Ag3Mn(IO3)6 (P-1): theory against experiment

### Volume
| source | value | notes |
|---|---|---|
| expt. | 14.88 Å³/atom | 293 K, diffraction |
| r2SCAN meta-GGA | 14.86 Å³/atom | calculated |
| PBE+U | 15.5 Å³/atom | calculated |